Simulation summary

- Ag1 Au2 Cu9 (P-3m1): r2SCAN volume per atom 13.0 Å^3/atom
- Lu1 N2 Nb1 (P63/mmc): TM volume per atom 11.6 Å^3/atom
- C1 Ge2 Pt3 Ti3 (I-4m2): rev-vdW-DF2 volume per atom 16.7 Å^3/atom
- Sn2PbSi (P3m1), at 4.5 GPa: PBEsol volume per atom 29.5 Å^3/atom
- Au3 Ca1 Ga2 (Cmmm): HSE06 volume per atom 19.6 Å^3/atom
- ordered Ge0.25Si0.75 (Cmcm), (001) biaxial strain, ε = -0.75%: PBEsol volume per atom 20.4 Å^3/atom
- As1 Au1 K2 (Cmcm): r2SCAN volume per atom 29.5 Å^3/atom
- Hg1 I2 (Cmc21), under an applied pressure of 1 GPa: rVV10 volume per atom 36.9 Å^3/atom [experimental value: Hg1 I2 (Cmc21) at ambient pressure: volume = 40.75 Å³/atom (diffraction)]
- Al5 Co1 La1 (P4/mmm): PBEsol volume per atom 18.2 Å^3/atom
- Lu2 Mn3 Ni1 Si4 (C222): PBEsol volume per atom 14.5 Å^3/atom
- InZn5 (P4/mmm): LAK volume per atom 17.4 Å^3/atom
- MgY3O (Pm-3m): PBEsol volume per atom 21.8 Å^3/atom
- Cu2InSb2 (P-3m1): OFR2 volume per atom 21.7 Å^3/atom
- TeS2 (C2), +2.4% biaxial strain in the (100) plane: PET-OMAD-S+D3(BJ) (machine-learned potential) (remark: doubtful: it relaxed to a cell whose proportions differ from the given one's by over 8%) volume per atom 22.4 Å^3/atom
- rock-salt CaO (Fm-3m): LDA volume per atom 13.1 Å^3/atom [experimental value: volume = 13.92 Å³/atom (300 K, diffraction)]
- Al2 Ga2 S7 Sr2 Te1 (Cm), +1.2% axial strain in the [100] direction: PET-OMAD-S (machine-learned potential) volume per atom 24.1 Å^3/atom
- Au5 Ta1 (C2/m), under an applied pressure of 9 GPa: PBEsol volume per atom 16.4 Å^3/atom
- CuPt4 (I4/m), -1.6% biaxial strain in the (001) plane: r2SCAN+SOC volume per atom 14.5 Å^3/atom
- Sn2HfGeN4 (Cm): HSE06 volume per atom 15.3 Å^3/atom
- Au1 Ir3 (R-3m): r2SCAN volume per atom 15.0 Å^3/atom
- SrZnCdF6 (P312), -1% biaxial strain in the (0001) plane: r2SCAN volume per atom 15.3 Å^3/atom
- η-AuSn4 (Ccce), (001) biaxial strain, ε = +0.8%: HSE03+SOC volume per atom 25.6 Å^3/atom [experimental value: unstrained AuSn4 (Aea2): volume = 24.84 Å³/atom (diffraction)]
- Ag1 Al1 Sn1 (F-43m): r2SCAN+rVV10 volume per atom 21.6 Å^3/atom
- ZrIr2Zn (P4/mmm), +0.75% biaxial strain in the (110) plane: LDA volume per atom 15.0 Å^3/atom